Simulation summary

monoclinic BiInSn3 in #11 / r²SCAN+rVV10 / spectral bandwidth of optical hyperbolicity: 0.00 eV / C* (CIE L*C*h): 1 / CIELAB lightness: 91 / CIE a*: -1 / CIE b*: 0.0 / lowest of the three principal plasma energies: 5.07 eV
WTe3O12 in P-1, temperature: 300, grain: 20, mass of: O, mass: 64.0 / Boltzmann equation in the hybrid HSE06, with O's mass set to 64 / mean LTC at room temperature and 20 nm grain size from BTE calculations with the HSE06 hybrid functional after changing one element's atomic mass: 6.46 W/mK
monoclinic AsC2Th2 in #12, spin-orbit: if heavy / the Boltzmann equation for a metal (r²SCAN, scaled by Ziman's formula, with PBEsol's spin-orbit correction) / phonon contribution to the electrical resistivity at 77 K (Ziman formula): 5.36 μΩ-cm
monoclinic Li2MgO4Ti in #10 / r²SCAN+rVV10 / average volume per atom: 8.9 Å³/atom
double perovskite Ba2GdNbO6 in #87 / r2SCAN (remark: the magnetic order is undecided) / net magnetization: 0.70 μB/atom
tetragonal Cu2GeTe4Zn in #121, temperature: 300 / Boltzmann equation in PET-MAD, on a structure that the potential relaxed and DFT didn't / coherence fraction κC/κL at room temperature (MLIP, BTE): 0.78 % / Γ_4ph/Γ_total of heat-carrying modes (300 K, BTE, ML potential): 17.6 % / cutoff MFP giving half of the total lattice thermal conductivity at room temperature by the BTE with a machine-learned force field: 163.7 nm / 300 K lattice thermal conductivity (LTC) along a from the Peierls–Boltzmann equation using a machine-learned potential: 11.26 W/mK / lattice contribution to the thermal conductivity along b at room temperature (Boltzmann transport, ML interatomic potential): 11.26 W/mK / c-axis lattice thermal conductivity at room temperature from the Boltzmann transport equation with a machine-learned potential: 10.69 W/mK [expt.: thermal conductivity 3.8 W/(m K) (295 K, less the electrons' part, room-temperature lattice conductivity)]
hexagonal CsO2Tb in #194 / r²SCAN+rVV10 / average volume per atom: 18.4 Å³/atom
triclinic Ce7La4O20 in #2 / r2SCAN / net magnetization: 0.00 μB/atom